First-principles data

HfMo [Imma] was studied in the learned potential PET-MAD, at its own relaxed structure and not DFT's, where its MLIP-relaxed volume equals 18.51 Å^3/atom, its ML-potential energy of formation for structures optimised with the same potential equals -0.122 eV atom⁻¹ and its machine-learned force field energy above the hull of competing phases at MLFF-optimised geometries equals 0.0 meV per atom.

Within the learned potential PET-MAD, at its own relaxed structure and not DFT's, tungsten dinitride (WN2) [I-42d] is found to have a MLIP-relaxed volume of 22.78 Å^3/atom, a ML-potential energy of formation for structures optimised with the same potential of -0.231 eV atom⁻¹ and a machine-learned force field energy above the hull of competing phases at MLFF-optimised geometries of 179 meV per atom. Measurements on WN2 (R-3m) find a volume of 13.18 Å³/atom (diffraction).

distrontium silicide (Sr2Si) [P-62m] was studied in the learned potential PET-MAD, at its own relaxed structure and not DFT's, where its MLIP-relaxed volume equals 33.42 Å^3/atom, its ML-potential energy of formation for structures optimised with the same potential equals -0.431 eV atom⁻¹ and its machine-learned force field energy above the hull of competing phases at MLFF-optimised geometries equals 48 meV per atom. Experimentally, Sr2Si (Pnma) has a volume of 33.35 Å³/atom (diffraction) and a formation enthalpy of -0.4115 eV/atom (powder, 298 K, Knudsen effusion mass spectrometry and weight loss).

Within the learned potential PET-OMATPES, at its own relaxed structure and not DFT's, Gd4Zr5O16 [P-1] is found to have a MLIP-relaxed volume of 12.92 Å^3/atom, a ML-potential energy of formation for structures optimised with the same potential of -3.746 eV atom⁻¹ and a machine-learned force field energy above the hull of competing phases at MLFF-optimised geometries of 24 meV per atom.